First-principles data

- α-Cr2O3: PBE+D3 c33 333 GPa, c44 146 GPa, c66 88.6 GPa [experimental value: C33 = 362 GPa (eskolaite, 298 K), C44 = 159 GPa (single crystal)]
- Ca5(BO3)3F (Cm), on the r2SCAN structure: HISS calculated smallest direct gap 6.95 eV
- scheelite SrWO4: DFT-PBEsol (remark: the highest of several in any direction) longitudinal-optical (LO) phonon frequency at the Brillouin zone center 888 cm-1
- diamond cubic Si (Fd-3m): BLYP (remark: of the electrons alone, at long wavelengths) index of refraction (n) 3.55, optical birefringence 0.000 [experimental value: refractive index = 3.4 (diamond, 300 K)]
- D8m Cr5Si3: revPBE a-axis lattice constant 9.110 angstrom, length of lattice vector c 4.602 angstrom [experimental value: a = 9.17, c = 4.636 Å (tetragonal, X-ray diffraction)]
- Li2MoO3(TeO3) (P21/c): BLYP a-axis lattice constant 5.477 angstrom, unit-cell edge length b 13.698 angstrom, length of lattice vector c 8.599 angstrom, ∠(a, c) 124.22 °
- HfRh3 (Pm-3m): HSE06, corrected for spin-orbit coupling heat of formation -0.92 eV/atom
- In6S7 (P21/m, #11): B3LYP calculated smallest direct gap 1.61 eV [experimental value: band gap = 0.64 eV (single crystal, electrical conductivity and Hall coefficient against temperature)]
- gamma-Ge3N4 (Fd-3m, #227): r²SCAN0 cell volume per atom 9.6 A^3/atom
- B33 HfPt: hybrid DFT (HSE06) cell volume per atom 18.4 A^3/atom [experimental value: HfPt (Pm-3m): volume = 16.85 Å³/atom (diffraction)]
- Tl2CeP2S7 (P21/c, #14): vdW-DF-cx Ce spin magnetic moment ms 0.94 μB
- K2S (Fm-3m, #225), on the r2SCAN+rVV10 structure: HSE06 with spin-orbit coupling calculated band-gap energy 3.34 eV
- rock-salt LiBr (Fm-3m, #225), on the r2SCAN structure: AFQMC, under hydrostatic pressure (remark: in a supercell of 8 atoms, carried to the infinite crystal by the RPA) bulk modulus B0 28 GPa [experimental value: bulk modulus = 23.8 GPa (rocksalt, 293 K)]
- cubic CaTiO3 (Pm-3m): DFT (r2SCAN) cell volume per atom 11.5 A^3/atom [experimental value: CaTiO3 (Pnma): volume = 11.18 Å³/atom (298 K, diffraction)]
- zinc-blende BAs, on the r2SCAN+D4 structure: DFT (r2SCAN) (remark: of the electrons alone, at long wavelengths) index of refraction (n) 3.05, optical birefringence 0.000 [experimental value: refractive index = 3.04 (at 908 nm, Fabry-Perot interference)]
- Cd4As2Br3 (Pa-3, #205), on the r2SCAN+rVV10 structure: GLLB-SC calculated smallest direct gap 2.01 eV
- filled skutterudite LaRu4P12: LAK total magnetic moment per atom 0.00 Bohr magnetons per atom
- LiIn (Fd-3m, #227): rVV10 a-axis lattice constant 6.944 angstrom [experimental value: a = 6.786 Å (NaTl type, 300 K)]
- chalcopyrite CuAlS2 (I-42d, #122): HSEsol cell volume per atom 18.1 A^3/atom [experimental value: volume = 18.38 Å³/atom (diffraction)]
- AlB2-type UB2: r²SCAN-L cell volume per atom 11.2 A^3/atom [experimental value: volume = 11.28 Å³/atom (diffraction)]
- rock-salt EuSe (Fm-3m, #225): revPBE (remark: the same as its TO mode, since it is a metal in this method) longitudinal-optical (LO) phonon frequency at the Brillouin zone center 123 cm-1 [experimental value: zone-centre LO phonon = 182 cm⁻¹ (face centered cubic)]
- C15 ZrMo2 (Fd-3m): rev-vdW-DF2 a-axis lattice constant 7.570 angstrom [experimental value: a = 7.591 Å (Laves)]
- Tl2TeI6 (P21/c, #14), on the r2SCAN+rVV10 structure: G₀W₀@PBE calculated smallest direct gap 2.42 eV [experimental value: optical gap = 1.47 eV (optical)]
- chalcopyrite LiInTe2 (I-42d): LAK calculated band-gap energy 1.91 eV [experimental value: band gap = 1.5 eV (tetragonal, direct)]
- CsCuS6 (P-1, #2), on the r2SCAN+rVV10 structure: CAM-B3LYP calculated smallest direct gap 4.89 eV [experimental value: band gap = 2.2 eV]
- ZrTe3O8 (Ia-3): r²SCAN+D4 heat of formation -1.79 eV/atom
- dolomite CaMg(CO3)2 (R-3): MACE-MPA-0 (a learned potential that was trained on PBE), at its own relaxed structure and not DFT's cell volume per atom 11.0 A^3/atom [experimental value: volume = 10.71 Å³/atom (diffraction)]
- KBiSe2 (R-3m, #166): DFT (r2SCAN) cell volume per atom 30.6 A^3/atom [experimental value: volume = 30.22 Å³/atom (298 K, diffraction)]
- NaBa2Cu3S5 (C2/m, #12): LAK cell volume per atom 22.1 A^3/atom [experimental value: volume = 21.12 Å³/atom (150 K, diffraction)]
- C15 HfV2 (Fd-3m): optB86b-vdW bulk modulus B0 153 GPa [experimental value: bulk modulus = 117 GPa (sound velocity)]
- Co2B (I4/mcm): MS2 cell volume per atom 8.6 A^3/atom [experimental value: volume = 8.85 Å³/atom (diffraction)]
- Ba2V2Te2O11 (P21/m, #11): AM05 a-axis lattice constant 7.552 angstrom, unit-cell edge length b 7.688 angstrom, length of lattice vector c 9.622 angstrom, ∠(a, c) 93.91 °